Simulation summary

vdW-DF3-opt2 gives Tl3VS4 [I-43m] an average volume per atom of 26.5 Å³/atom. In experiments on it, the volume is 26.41 Å³/atom (diffraction).
revPBE predicts that cubic Bi12O20Si [I23] has an average volume per atom of 17.1 Å³/atom. Measurements on it find a volume of 15.63 Å³/atom (diffraction).
r2SCAN meta-GGA predicts that TmFeO3 [Pnma] has an average volume per atom of 10.9 Å³/atom. In the lab, it shows a volume of 11.10 Å³/atom (diffraction).
rVV10 predicts that omega-B2W has an average volume per atom of 9.3 Å³/atom. As measured, it has a volume of 8.91 Å³/atom (diffraction).
vdW-DF-cx gives tetragonal BFe2 [I4/mcm] an average volume per atom of 8.7 Å³/atom. Experimentally, it has a volume of 9.24 Å³/atom (diffraction).
r2SCAN meta-GGA gives Tl2Cu2SnS4 [Ibam] an average volume per atom of 23.1 Å³/atom. As measured, Tl2Cu2SnS4 (Ibam) has a volume of 22.58 Å³/atom (175 K, diffraction).
r2SCAN meta-GGA gives zinc blende BP [F-43m] an average volume per atom of 11.7 Å³/atom. As measured, it has a volume of 11.68 Å³/atom (diffraction).
HSE06 hybrid DFT gives perovskite CoF3Rb an average volume per atom of 14.2 Å³/atom.